Computed values

TiSnPt2S7Te (No. 8) by MACE-MPA-0+D3(BJ) (machine-learned potential) → volume 20.8 Å³/atom
CsLiCdTe2 (No. 119) by PBEsol → bulk modulus 20 GPa
TaTiN (No. 129) by HSE06 → volume 12.6 Å³/atom
PdCd (No. 221) by HSEsol (remark: without LO-TO splitting) → highest zone-center phonon frequency 171 cm-1
Ca6MgCd3In2 (I4mm) by r2SCAN → density of states within about 0.4 eV of the Fermi level 0.545 states/eV per atom
RbKMgCl4 (No. 107) by PBEsol → elastic Debye temperature 231.5 K
ZnCd4SSeTe3 (No. 8), using the Mg4ZnSSeTe3 cell parameters by r2SCAN (remark: without LO-TO splitting) → highest zone-center phonon frequency 278 cm-1
Ta2V3Cr (No. 166) by PET-OMat-S (machine-learned potential) (remark: without LO-TO splitting) → highest zone-center phonon frequency 383 cm-1
BaNi2As2 (No. 164) by r2SCAN → resistivity from phonons at 300 K (in the basal plane) 16.47 μΩ cm, resistivity from phonons at 300 K (along c) 28.58 μΩ cm, electron-phonon coupling constant λ 0.320, electrons' mean free path at 300 K 7.548 nm; vs lab value: BaNi2As2 (I4/mmm): resistivity = 70 μΩ cm (in the basal plane, 295 K, four-probe)
Li2NbBiO6 (R-3) by PBEsol → elastic Debye temperature 526.3 K
InGaSb2 (No. 129) by r2SCAN → volume 26.3 Å³/atom
SnZnS2 (No. 164) by PBEsol → volume 19.7 Å³/atom
BaCN2 (No. 166), (0001) plane strained biaxially by +1%, remaining dimensions unchanged by SCAN+rVV10 → energy relative to the unstrained cell 0.907 meV/atom, mean in-plane stress, positive in tension 1.052 GPa
CoMn (No. 221) by r2SCAN+rVV10 → volume 11.4 Å³/atom
WGe2 (No. 139) by LDA → formation energy -0.03 eV/atom
BaO2 (C2/m) by PBEsol → volume 16.0 Å³/atom; vs lab value: BaO2 (I4/mmm): volume = 16.52 Å³/atom (diffraction)
TiTaCN (No. 157) by LAK → formation energy -0.76 eV/atom
Sc2SnSe4 (No. 227) by PBEsol → hole mass (harmonic mean over directions) 0.391 m_e, shear modulus (Hill average) 6.50 GPa, Young's modulus (Hill average) 18.74 GPa, elastic constant C11 61.37 GPa, elastic constant C12 49.49 GPa
Na2GeMoN4 (No. 82) by HSE06 → theoretical band gap 2.84 eV
SnTe3 (P4/mmm) by vdW-DF3-opt1 (remark: doubtful) → density of states within about 0.2 eV of the Fermi level 0.518 states/eV per atom, mean Fermi velocity 9.236 10⁵ m/s
VPd3 (No. 221) by PBEsol → net magnetic moment 0.30 μB/atom
YScSi2 (No. 38) by MS-B86bl → formation energy -0.80 eV/atom
InAlN2 (R-3m), +1.6% biaxial strain in the (11-20) plane, other dimensions held by r2SCAN → energy relative to the unstrained cell 8.517 meV/atom, mean in-plane stress, positive in tension 8.234 GPa
ZnB2O4 (No. 15) by HSE06 → theoretical smallest direct gap 6.793 eV